Computed values

Calculations on GaAlP2 (P3m1) (ε_[11-20] = +0.75%, uniaxial) with MS2 yield a volume of 20.7 Å³/atom.

With r2SCAN, we obtain for Ga2AlP3 (I-4m2) a volume of 20.4 Å³/atom.

With PET-OMAD-S (machine-learned potential), we obtain for C15 ScNi2 (-1% (001) biaxial strain) a volume of 13.0 Å³/atom. As measured, unstrained ScNi2 (Fd-3m) has a volume of 13.72 Å³/atom (diffraction).

Calculations on hexagonal zinc metatitanate with rigid-ion Morse (force field) yield a volume of 10.4 Å³/atom.

Calculations on HfZr2SiO8 (P-4m2) with MACE-MPA-0+D3(BJ) (machine-learned potential) yield a volume of 10.9 Å³/atom.

Calculations on TiTaAl6 (Cmmm) (-3% (010) biaxial strain) with PET-OMAD-S (machine-learned potential) yield a volume of 14.8 Å³/atom.

With r2SCAN+rVV10, we obtain for PbAlSiH (P3m1) a volume of 18.6 Å³/atom.

With PBE+D3(BJ), we obtain for AlB2As3 (P-3m1) (pressure: 1 GPa) a volume of 15.9 Å³/atom.